Calculated properties

Crystal	Space group	Method	Result	measured
BeAl3ZrN5	R3m	HSE06 hybrid DFT	calculated minimum direct band gap 3.61 eV	-
LiNiRuF6	P312	HSE06 hybrid DFT	calculated minimum direct band gap 2.78 eV	-
Tl2SnTeO6	P-31c	HSE06 hybrid DFT	calculated minimum direct band gap 3.50 eV	-
TlBiTe2	P-3m1	HSE06 hybrid DFT	calculated minimum direct band gap 0.54 eV	-
CoBO3	C2/c	r2SCAN meta-GGA	calculated minimum direct band gap 1.52 eV	-
LiYTeSe	R3m	HSE06 hybrid DFT	calculated minimum direct band gap 3.01 eV; mass density 4.89 g/cc; energy relative to competing phases 15 meV per atom	-
CsLiMoO4	F-43m	r2SCAN meta-GGA	calculated minimum direct band gap 5.06 eV	optical gap 4.2 eV (single crystal, optical absorption edge)
kaliochalcite (KCu2H3O2(SO4)2)	-	r2SCAN meta-GGA	calculated minimum direct band gap 1.59 eV	-
Co3CrO8H4	R3	HSE06 hybrid DFT	calculated minimum direct band gap 3.19 eV	-
trirutile LiNiFeF6	P4_2nm	r2SCAN meta-GGA	calculated minimum direct band gap 2.30 eV	-
Sr2ZrGeO6	R32	HSE06 hybrid DFT	calculated minimum direct band gap 4.52 eV	-
CuMo2Cl7	P-1	r2SCAN meta-GGA	calculated minimum direct band gap 1.73 eV	-
Sr2TaO3(BO3)	P21/m	HSE06 hybrid DFT	calculated minimum direct band gap 5.11 eV	-
FeF2	Fm-3m	r²SCAN+U	calculated minimum direct band gap 3.15 eV	-
GeMo2Si3N8	Pm	HSE06 hybrid DFT	calculated minimum direct band gap 2.44 eV	-
NaLu2HF6	P3	HSE06 hybrid DFT	calculated minimum direct band gap 5.93 eV; mass density 6.68 g/cc; energy relative to competing phases 22 meV per atom	-